Computed values

Q: What does r2SCAN give for Rb2Zr9Ru12Al5Sb2 (space group P-4m2)?
A: The calculated band gap Eg is 0.00 eV.

Task: estimate the r2SCAN+rVV10 result for Se2Si9 (space group P-4m2, #115).
Answer: calculated band gap Eg 0.36 eV

Q: What does r2SCAN give for SrCa3Zr4O12 (space group R3)?
A: The calculated band gap Eg is 4.81 eV.

Q: What does HSE06 give for trigonal HfMo2O8 (space group P-3m1)?
A: The calculated band gap Eg is 4.88 eV.

Task: estimate the r2SCANh result for Ca2O(SO4) (space group P21/c).
Answer: calculated band gap Eg 5.81 eV

Task: estimate the HSE06 result for Cu2LiPS4 (space group Pmn21, #31).
Answer: calculated band gap Eg 2.88 eV

Task: estimate the r2SCAN result for ordered Zr0.5Ti1.5C (space group P-3m1, #164).
Answer: calculated band gap Eg 0.00 eV

Q: What does G0W0 with spin-orbit coupling give for Li3TaO4 (space group I-43m)?
A: The calculated band gap Eg is 7.13 eV.
When Li3TaO4 (alloy, Fm-3m) is measured, the band gap is 4.65 eV.

Task: estimate the HSE06 result for Bi2MgPtO6 (space group P21/c).
Answer: calculated band gap Eg 2.81 eV

Task: estimate the DD-RSH-CAM with spin-orbit coupling result for ordered Cd0.75Zn0.25O (space group R-3m, #166).
Answer: calculated band gap Eg 1.82 eV
Experimentally, Cd0.75Zn0.25O (alloy, Fm-3m) has an optical gap of 2.8 eV.

Q: What does HSE06 give for AlF31Mg7OZn8 (space group Cmm2, #35)?
A: The calculated band gap Eg is 5.48 eV.

Q: What does r2SCAN give for Pd3Cu21Ag2Au10 (space group P4/mmm)?
A: The calculated band gap Eg is 0.00 eV.

Q: What does r2SCAN give for As2BaZn2 (space group P-3m1, #164)?
A: The calculated band gap Eg is 0.54 eV.
In the lab, As2BaZn2 (tetragonal ThCr2Si2-type (beta), I4/mmm) shows a band gap of 0.23 eV (ceramic, four-probe dc conductivity).

Task: estimate the HSE06 result for BeSO4 (space group R32).
Answer: calculated band gap Eg 8.39 eV

Q: What does r2SCAN give for Ca2Mg2O12Si3Zr (space group I41/acd, #142)?
A: The calculated band gap Eg is 3.62 eV.

Q: What does HSE06 give for ordered Ga0.2Al0.8As (space group I-4, #82)?
A: The calculated band gap Eg is 2.07 eV.